Calculated properties

[revPBE+D3(BJ)] barium boride (BaB6) (Pm-3m, no. 221), -1.5% biaxial strain in the (111) plane (remark: without LO-TO splitting): top optical phonon = 1199 cm-1
[PET-OMat-S+D3(BJ) (machine-learned potential)] ScCl3 (R-3), +1.5% biaxial strain in the (0001) plane (remark: without LO-TO splitting): top optical phonon = 341 cm-1
[DFT (r2SCAN)] stishovite (SiO2) (P42/mnm) (remark: without LO-TO splitting): top optical phonon = 957 cm-1; vs experiment: highest zone-centre phonon 966.2 cm⁻¹ (Raman)
[optB88-vdW] TaSi (Fm-3m, no. 225) (remark: without LO-TO splitting): top optical phonon = 346 cm-1
[DFT-PBEsol] GaAlO3 (R32), +1% biaxial strain in the (0001) plane (remark: without LO-TO splitting): top optical phonon = 686 cm-1
[MACE-MPA-0 (machine-learned potential)] LiIn7 (P-6m2, no. 187) (remark: without LO-TO splitting): top optical phonon = 283 cm-1
[DFT-PBEsol] NbMo (Pm-3m) (remark: without LO-TO splitting): top optical phonon = 258 cm-1
[PET-OMat-S (machine-learned potential)] Li2IrMoO6 (R-3, no. 148) (remark: without LO-TO splitting): top optical phonon = 783 cm-1
[DFT-PBE] ordered Mg0.5Zn0.5O (Pmn21, no. 31), -2.4% uniaxial strain along [001] (remark: without LO-TO splitting): top optical phonon = 604 cm-1
[DFT-PBEsol] LaScInN3 (Imm2, no. 44) (remark: without LO-TO splitting): top optical phonon = 491 cm-1
[PET-OMAD-S (machine-learned potential)] B2 ruthenium monoaluminide, -4.5% uniaxial strain along [001], other dimensions held (remark: without LO-TO splitting): top optical phonon = 351 cm-1
[MACE-MPA-0 (machine-learned potential)] Au2PdNiSi4 (Pm, no. 6) (remark: without LO-TO splitting): top optical phonon = 315 cm-1
[GFN1-xTB (tight binding)] ordered Sc0.25Ga0.75N (Pm-3m, no. 221) (remark: without LO-TO splitting): top optical phonon = 417 cm-1
[PBE+D3(BJ)] rutile tin(IV) oxide (P42/mnm, no. 136), +2.25% shear strain between [100] and [001] (remark: without LO-TO splitting): top optical phonon = 711 cm-1; vs experiment: unstrained SnO2 (rutile, P42/mnm): highest zone-centre phonon 779.2 cm⁻¹ (powder, Raman)
[RPBE+U] wurtzite zinc telluride (P63mc, no. 186) (remark: without LO-TO splitting): top optical phonon = 161 cm-1; vs experiment: ZnTe (zinc blende, F-43m): highest zone-centre phonon 177 cm⁻¹ (single crystal, 300 K, off-resonance Raman)
[DFT-PBEsol] SnGe2SiO8 (P2/m, no. 10), -1% biaxial strain in the (001) plane (remark: without LO-TO splitting): top optical phonon = 852 cm-1
[GFN1-xTB (tight binding)] Ga6P5As (Cm, no. 8) (remark: without LO-TO splitting): top optical phonon = 387 cm-1
[MACE-MPA-0 (machine-learned potential)] ordered Ga0.5Al0.5Sb (P-4m2, no. 115) (remark: without LO-TO splitting): top optical phonon = 285 cm-1
[DFT-PBEsol] diindium trioxide (In2O3) (R3m, no. 160) (remark: without LO-TO splitting): top optical phonon = 593 cm-1; vs experiment: In2O3 (cubic bixbyite, Ia-3): highest zone-centre phonon 636.2 cm⁻¹ (single crystal, 10 K, Raman spectroscopy)
[PET-MAD-S 1.6+D3(BJ) (machine-learned potential)] Cd7S5Se2 (R3m) (remark: without LO-TO splitting): top optical phonon = 302 cm-1
[DFT (r2SCAN)] chromium oxide bromide (CrOBr), sheet, on the lattice of CrOCl (remark: without LO-TO splitting): top optical phonon = 623 cm-1
[DFT (r2SCAN)] ordered PbTe0.5S0.5 (R-3m, no. 166) (remark: without LO-TO splitting): top optical phonon = 167 cm-1
[PET-OMat-S (machine-learned potential)] Sc2YGaN4 (Pmmm) (remark: without LO-TO splitting): top optical phonon = 597 cm-1
[DFT (LDA)] zinc-blende boron nitride (remark: without LO-TO splitting): top optical phonon = 1068 cm-1; vs experiment: highest zone-centre phonon 1056 cm⁻¹ (zinc blende (cubic), Raman scattering)
[DFT (r2SCAN)] lanthanum hexaboride (LaB6) (Pm-3m, no. 221) (remark: without LO-TO splitting): top optical phonon = 1266 cm-1; vs experiment: highest zone-centre phonon 1256 cm⁻¹ (single crystal, A1g mode, highest of the Raman-active modes, Raman scattering)
[PET-MAD-S 1.6 (machine-learned potential)] L10 CuNi (P4/mmm, no. 123) (remark: without LO-TO splitting): top optical phonon = 290 cm-1
[MACE-MPA-0 (machine-learned potential)] Pb4Sb2O (I4/mmm, no. 139) (remark: without LO-TO splitting): top optical phonon = 132 cm-1
[PET-OMat-S+D3(BJ) (machine-learned potential)] In4Se3S (Cm) (remark: without LO-TO splitting): top optical phonon = 268 cm-1
[MACE-MPA-0 (machine-learned potential)] W2MoGe2Si4 (Cm, no. 8) (remark: without LO-TO splitting): top optical phonon = 375 cm-1
[SevenNet-0 (machine-learned potential)] zirconium orthogermanate (ZrGeO4) (Pmma, no. 51) (remark: without LO-TO splitting): top optical phonon = 688 cm-1; vs experiment: ZrGeO4 (I41/a): highest zone-centre phonon 802 cm⁻¹ (powder, Raman spectroscopy)
[DFT-PBE] ScIn2GaO6 (R3) (remark: without LO-TO splitting): top optical phonon = 597 cm-1
[PET-OMat-S (machine-learned potential)] ordered CdSe0.5Te0.5 (P3m1, no. 156), +3% biaxial strain in the (0001) plane, other dimensions held (remark: without LO-TO splitting): top optical phonon = 151 cm-1